Simulation summary

| Compound | Symmetry | System | Method | Remark | Electron affinity (EA) [eV] | experimental value |
|---|---|---|---|---|---|---|
| rock-salt SnSe(001) slab | Fm-3m | 6.0 Å thin film | PBEsol | - | 3.44 | SnSe (orthorhombic (GeS-type, Pnma)): electron affinity 4.03 eV ((100) face, photoemission plus optical absorption) |
| 6H-CdI<sub>2</sub> | P3m1 | nanosheet, 3L | PBEsol+D3(BJ) | - | 3.96 | - |
| BiSbSeTe<sub>2</sub> | R3m | nanosheet, 3L | HSE06 | doubtful | 4.69 | - |
| Ta<sub>2</sub>O<sub>5</sub> | - | (010)-oriented slab, thickness ≈ 13 Å | PBEsol | - | 4.74 | - |
| monoclinic ZnWO<sub>4</sub>(001) slab | - | 7.5 Å thin film | PBE | - | 4.82 | - |
| Sc2TiSiO7 | Cm | (010) surface, 4.4 Å film | RPBE | - | 1.88 | - |
| AlTaO4 | C2/m | (100) surface, 17.4 Å film | PBE | - | 3.83 | - |
| PbSi<sub>5</sub>(11-20) slab | P3m1 | 8.0 Å thin film | PBEsol | - | 4.82 | - |
| delafossite CuInO<sub>2</sub>(11-20) slab | R-3m | 6.7 Å thin film | r2SCAN | - | 4.10 | - |
| w-BN(11-20) slab | - | 6.4 Å thin film | HSE06 | - | 2.31 | BN (cubic, F-43m): electron affinity -0.3 eV |
| cubic diamond (C) | - | (111) slab, H-terminated 12.3 Å slab | PBEsol | - | 0.79 | - |
| MoSeTe | P6<sub>3</sub>mc | nanosheet, 2L | PBE | doubtful | 3.44 | - |
| AlB3N4 | - | sheet | LDA | - | 1.44 | - |
| cuprite Cu<sub>2</sub>O(111) slab | - | 7.3 Å thin film | revPBE | - | 4.00 | Cu2O (cuprite, Pn-3m): electron affinity 3.1 eV (300 K, approximate value) |
| zinc-blende InP(110) slab | F-43m | 16.9 Å thin film | HSE06@PBE | - | 4.08 | electron affinity 4.4 eV ((110) face, derived from the photoelectric threshold) |
| InAs | - | (10-10) film, about 8 Å thick | PBE | - | 4.14 | - |